Simulation summary

tetragonal Hf5 Ir2 Ni8 Pt5 in P4/mmm / r2SCAN meta-GGA / shear modulus μ: 111 GPa / Young's modulus of elasticity: 286 GPa
rhombohedral diantimony tritelluride in R-3m / r2SCAN+D4 / cell volume per atom: 33.1 A^3/atom; vs measured: volume 31.97 Å³/atom (302 K, diffraction)
barium gadolinium niobate double perovskite in I4/m / DFT (PBE) / ΔHf: -3.06 eV atom⁻¹
triclinic Cs2 F1 K1 O1 in P-1 / r2SCAN meta-GGA / ΔHf: -1.80 eV atom⁻¹
LuAGG (Lu3Ga3Al2O12) / HSE06 hybrid DFT / cell volume per atom: 11.0 A^3/atom
tetragonal Ba1 Co2 Si2 in I4/mmm / r2SCAN meta-GGA / ΔHf: -0.41 eV atom⁻¹
hexagonal Sn3 Ti5 in P6_3/mcm / r2SCAN meta-GGA / ΔHf: -0.39 eV atom⁻¹
tetragonal Ce1 F6 Mg1 in P4_2/m / r2SCAN+U / ΔHf: -3.90 eV atom⁻¹
brezinaite (Cr3S4) / r2SCAN+rVV10 / ΔHf: -1.03 eV atom⁻¹; vs measured: formation enthalpy -599.2 kJ/mol (brezinaite, 298.15 K)
hexagonal strontium zinc oxysulfide (SrZnOS) in P6_3mc / DFT (PBE) / ΔHf: -1.84 eV atom⁻¹
cubic Li1 Pt1 Zn1 Zr1 in F-43m / r2SCAN meta-GGA / ΔHf: -0.67 eV atom⁻¹
hexagonal Ca2 Li1 P1 in P6_3/mmc / r2SCAN+rVV10 / cell volume per atom: 25.9 A^3/atom
Mg7Cd3Tl4 in R3 / r2SCAN meta-GGA / crystallographic density Dx: 6.75 g/cm3 / E_hull (compound itself excluded from the hull): 35 meV per atom / E_coh: 1.72 eV atom⁻¹ / DOS at the Fermi level: 0.34 per eV per atom
Li2CdGeS4 in Pmn21 / HSE06 hybrid DFT / calculated minimum direct energy gap: 3.46 eV / crystallographic density Dx: 3.18 g/cm3 / E_hull (compound itself excluded from the hull): -11 meV per atom; vs measured: band gap 3.15 eV
monoclinic Co3 Ni1 O8 Zn1 in Cm / r2SCAN+U / magnetization M: 0.00 μ_B/atom
cubic Cs3 H1 Pt1 in Pm-3m / r2SCAN+rVV10 / cell volume per atom: 33.9 A^3/atom